## InGaPAs (space group Pmm2)
HSE results
calculated energy band gap: 1.12 eV

## KNaLiAlH6 (space group F-43m)
r2SCAN+D3(BJ)-ATM results
orientationally averaged effective hole mass (harmonic average): 0.635 m_e
highest phonon frequency at q = 0 for the cell used in the calculation: 1616 cm^-1

## Rb2KAt3 (space group P-3m1)
LDA (VWN) results
calculated Eg^dir: 2.711 eV

## HfZnIn2 (space group C2/m)
r²SCAN results
unit cell dimension a: 6.087 Å
lattice parameter b: 6.064 Å
cell length c: 4.270 Å
theoretical density: 9.978 g/cm^3
mean nearest-neighbour (NN) spacing: 3.022 Å
mean Hf–neighbor distance (12 nearest neighbors): 3.032 Å

## LiKSO4 (space group I-4)
r2SCAN+D3(BJ) results
electron effective mass: 0.62 m_e

## BaSn2 (space group Pnma)
PET-OMAD-S (machine-learned potential) results
atomic volume: 34.8 Å3/atom
measured: BaSn2 (P-3m1): volume = 34.65 Å³/atom (293 K, diffraction)

## MgSO4 (space group I-4), +0.5% uniaxial strain along [001]
GGA-PBEsol results
lowest zone-centre optic mode frequency (negative when imaginary): 81.18 cm^-1

## Rb2TlPO4 (space group Imm2)
GGA-PBEsol results
calculated energy band gap: 3.69 eV

## La3In2 (space group Immm), -2.4% biaxial strain in the (010) plane
r2SCAN+SOC results
calculated energy band gap: 0.00 eV

## BaBi2Te4 (space group R-3m)
rVV10 results
elastic stiffness constant C13: 25.42 GPa
elastic stiffness constant C33: 45.45 GPa
elastic stiffness constant C44: 27.08 GPa
Hill-averaged Poisson ratio: 0.272

## MgLaCo2P2 (space group P-3m1)
HSE results
bulk modulus B0: 128 GPa

## ScNbO4 (space group C2/m), +0.8% biaxial strain in the (001) plane
GGA-PBEsol results
remark: without LO-TO splitting
ω_max(Γ): 847 cm^-1

## Mg2ScAl (space group P4/mmm)
GGA-PBEsol results
lowest zone-centre optic mode frequency (negative when imaginary): 191.3 cm^-1

## In3BN3P (space group P3m1), +1% biaxial strain in the (11-20) plane
HSE results
elastic strain energy: 2.292 meV atom⁻¹
mean biaxial stress (tension positive): 2.621 GPa

## Ir2CdGa (space group Cmmm)
GGA-PBEsol results
atomic volume: 15.0 Å3/atom

## MgTaPt6 (space group Cmmm)
GGA-PBEsol results
formation energy per atom: -0.60 eV atom⁻¹

## NaLiS (space group F-43m)
PBEsol0 results
calculated energy band gap: 4.77 eV

## LuNbS4 (space group C2/c)
SevenNet-l3i5+D3(BJ) (machine-learned potential) results
arithmetic mean of the Voigt and Reuss shear moduli: 28.99 GPa
modulus of elasticity (Hill average): 77.01 GPa
highest phonon frequency at q = 0 for the cell used in the calculation: 428.1 cm^-1
Hill-averaged Poisson ratio: 0.328
polycrystalline longitudinal elastic wave velocity vl: 4.588 km s⁻¹
transverse acoustic velocity vT in polycrystalline form: 2.320 km s⁻¹

## MgZn4S4Se (space group R3m)
GGA-PBEsol results
elastic stiffness constant C13: 42.53 GPa
elastic stiffness constant C33: 132.4 GPa
elastic stiffness constant C44: 21.52 GPa
Hill-averaged Poisson ratio: 0.325
polycrystalline longitudinal elastic wave velocity vl: 5.177 km s⁻¹
transverse acoustic velocity vT in polycrystalline form: 2.639 km s⁻¹

## GaAlP2 (space group Pmm2)
r²SCAN results
transverse acoustic velocity vT in polycrystalline form: 4.126 km s⁻¹
Debye characteristic temperature from elastic data: 499.0 K

## Ba2SrWO6 (space group I4/m)
PET-OMAD-S (machine-learned potential) results
remark: without LO-TO splitting
ω_max(Γ): 792 cm^-1

## TaRuIrAl (space group Pmmm)
SCAN+rVV10 results
atomic volume: 14.5 Å3/atom

## MgScSn2 (space group P4/mmm)
GGA-PBEsol results
resistivity–mean free path product in the basal plane: 9.505 10⁻¹⁶ Ω m²
ρλ along the c-axis: 12.56 10⁻¹⁶ Ω m²
Hill-averaged Poisson ratio: 0.365

## RbGaC2O6 (space group R-3)
r²SCAN results
remark: without LO-TO splitting
ω_max(Γ): 1420 cm^-1